First-principles data

Compound; Space group; System; lab value; Method; Remark; Atomic volume [Å³/atom]
K₂YBiSeS₃; Pm, No. 6; -; -; hybrid DFT (HSE06); -; 27
LiO₈; C2, No. 5; biaxially strained by -0.8% in the (001) plane; -; PET-OMAD-S (machine-learned potential); -; 11
Sc₂LaNi; P4mm, No. 99; -; -; DFT (LDA); -; 21
Ta2GaSi; R3m; -; -; DFT (r2SCAN); -; 17
SrPt₃Zn₂; P6/mmm, No. 191; -; -; SevenNet-0 (machine-learned potential); -; 19
CaLaAg₄; Imm2, No. 44; -; -; DFT (r2SCAN); -; 24
Ca₄N₂ClI; R3̄m, No. 166; biaxially strained by -1.2% in the (112̄0) plane; -; r²SCAN+D4; -; 20
PbSi₄C; Imm2, No. 44; -; -; DFT-PBEsol; -; 19
AgBiOSe; P4/nmm; +3% biaxial strain in the (110) plane; -; SevenNet-l3i5+D3(BJ) (machine-learned potential); -; 19
monoclinic gallium sesquioxide; -; biaxially strained by -3% in the (001) plane; unstrained Ga2O3 (C2/m): volume = 10.44 Å³/atom (273 K, diffraction); DFT (r2SCAN); -; 10
ZrW₂S₅Se; Cm, No. 8; -; -; r²SCAN+rVV10; -; 20
gallium orthotantalate (GaTaO₄); Cmmm, No. 65; uniaxial strain ε = +2% along [100]; -; rSCAN; -; 11
Sc₂InAl₂GaN₆; Pm, No. 6; -; -; r²SCAN+D3(BJ)-ATM; -; 10
CdInPTe; R3m, No. 160; -; -; SCAN+rVV10; -; 29
Li₂H₆SO₃; Amm2, No. 38; -; -; SevenNet-0+D3(BJ) (machine-learned potential); -; 9
CdPtSn2O6; Cmmm; at 3 GPa; -; PET-OMat-S (machine-learned potential); -; 13
YMn₂Ge₂; I4/mmm, No. 139; -; -; DFT (r2SCAN); -; 18
titanium orthosilicate (TiSiO₄); I4̄m2, No. 119; -; -; rigid-ion Morse (force field); -; 10
Hf₂RuZn; Fm3̄m, No. 225; -; -; DFT (LDA); -; 17
Ta₅Mo; P4/mmm, No. 123; -; -; hybrid DFT (HSE06); -; 18
NaGaSnO₄; I4̄, No. 82; -; -; DFT-PBEsol; -; 16
ScAl2N3; P3m1; at 16 GPa; -; PET-MAD-S 1.6+D3(BJ) (machine-learned potential); -; 11
InB₂N₂P; P3m1, No. 156; -; -; rVV10; -; 13
GaBNSb; Cm; -; -; hybrid DFT (HSE06); -; 15
Cu2Al2SeS3; C2; +2% uniaxial strain along [010]; -; DFT-PBEsol; -; 19
Mg₂Au₂AlGa; P4̄m2, No. 115; -; -; hybrid DFT (HSE06); -; 20
C15 NbCr₂; -; uniaxial strain ε = -1.6% along [001]; unstrained NbCr2 (Fd-3m): volume = 14.13 Å³/atom (diffraction); MS-B86bl; -; 14
B₂PSb; R3m, No. 160; uniaxial strain ε = +1.5% along [0001]; -; DFT (LDA); -; 15
AlB₃P₂As₂; P3m1, No. 156; -; -; SevenNet-l3i5 (machine-learned potential); doubtful: it relaxed to a cell whose proportions differ from the given one's by over 8%; 14
KBrCl₂; R3̄m, No. 166; -; -; HISS; -; 29
GaAlAsSb; Pmc2₁, No. 26; biaxially strained by +1% in the (100) plane; -; DFT (LDA); -; 26
ordered Sn₀.₇₅Ge₀.₂₅O₂; P4̄m2, No. 115; biaxially strained by +1% in the (110) plane; -; DFT (r2SCAN); -; 13